Q: What does r2SCAN meta-GGA give for MgNbPt2 [P4/mmm, No. 123]?
A: The formation energy is -0.81 eV per atom.

Task: estimate the HSE06 hybrid DFT result for Ba2MgAu [P3m1] (remark: doubtful: it includes the strain energy of another functional's geometry).
Answer: formation energy -0.33 eV per atom

Task: estimate the r2SCAN meta-GGA result for ZrWSi [P-62m, No. 189].
Answer: formation energy -0.55 eV per atom

Q: What does PET-MAD-S 1.6 (machine-learned potential) give for Au2LiZn4 [R-3m, No. 166]?
A: The formation energy is -0.29 eV per atom.

Task: estimate the HSE06 hybrid DFT result for NbMoN [Pmn21, No. 31].
Answer: formation energy -0.62 eV per atom

Task: estimate the r2SCAN meta-GGA result for PtCuPS2 [Cmc21, No. 36] (remark: doubtful: it includes the strain energy of another functional's geometry).
Answer: formation energy -0.55 eV per atom

Task: estimate the DFT (PBEsol) result for CdHg4Zn3Se8 [R3m].
Answer: formation energy -0.40 eV per atom

Q: What does DFT (PBEsol) give for CaRhZn5 [P4/mmm, No. 123]?
A: The formation energy is -0.14 eV per atom.

Q: What does DFT (PBEsol) give for Zr4GaN2S [P-6m2, No. 187]?
A: The formation energy is -1.55 eV per atom.

Q: What does AM05 give for Au2SiSe3 [Imm2] (remark: doubtful: it includes the strain energy of another functional's geometry)?
A: The formation energy is -0.06 eV per atom.

In experiments on MoSi2 (I4/mmm), the formation enthalpy is -132 kJ/mol, or -0.455 eV/atom (298 K, Knudsen effusion).
Task: estimate the DFT-LDA result for molybdenum disilicide (MoSi2) [P4/mmm, No. 123].
Answer: formation energy -0.14 eV per atom

Task: estimate the N12 result for AuNi2Sn [P4/mmm, No. 123].
Answer: formation energy -0.24 eV per atom

Task: estimate the DFT (PBEsol) result for KCsMg2As2 [P4mm].
Answer: formation energy -0.67 eV per atom

Q: What does r2SCAN meta-GGA give for Li2SnPbBr6 [Pm]?
A: The formation energy is -1.35 eV per atom.

Q: What does r2SCAN+rVV10 give for Hf3VN4 [Pmmm]?
A: The formation energy is -1.83 eV per atom.

Q: What does MACE-MPA-0 (machine-learned potential) give for MgLu2HfO6 [R-3, No. 148]?
A: The formation energy is -3.52 eV per atom.

As measured, Ta2C (P-3m1) has a formation enthalpy of -51 kcal/mol (298 K).
Task: estimate the r2SCAN meta-GGA result for tantalum hemicarbide (Ta2C) [P-31m, No. 162].
Answer: formation energy -0.67 eV per atom

Task: estimate the DFT (PBEsol) result for Ti2Pt2GeC [R3m].
Answer: formation energy -0.15 eV per atom

Q: What does r2SCAN meta-GGA give for ZrTiPd [I4mm, No. 107]?
A: The formation energy is -0.46 eV per atom.

Task: estimate the DFT-LDA result for ordered CaI0.5Cl1.5 [Cm, No. 8] (remark: doubtful: it includes the strain energy of another functional's geometry).
Answer: formation energy -2.43 eV per atom

Q: What does r2SCAN meta-GGA give for La2NiGe3 [Pmm2]?
A: The formation energy is -0.84 eV per atom.

Q: What does r2SCAN meta-GGA give for ordered GaP0.5Sb0.5 [Cm, No. 8]?
A: The formation energy is -0.33 eV per atom.

Task: estimate the r2SCAN meta-GGA result for ordered Sn0.6Si0.4 [R-3m, No. 166].
Answer: formation energy 0.13 eV per atom

As measured, CdO (Fm-3m) has a formation enthalpy of -1.32 eV/atom (NaCl structure).
Q: What does DFT-LDA give for CdO [Fm-3m] (remark: doubtful: it includes the strain energy of another functional's geometry)?
A: The formation energy is -1.23 eV per atom.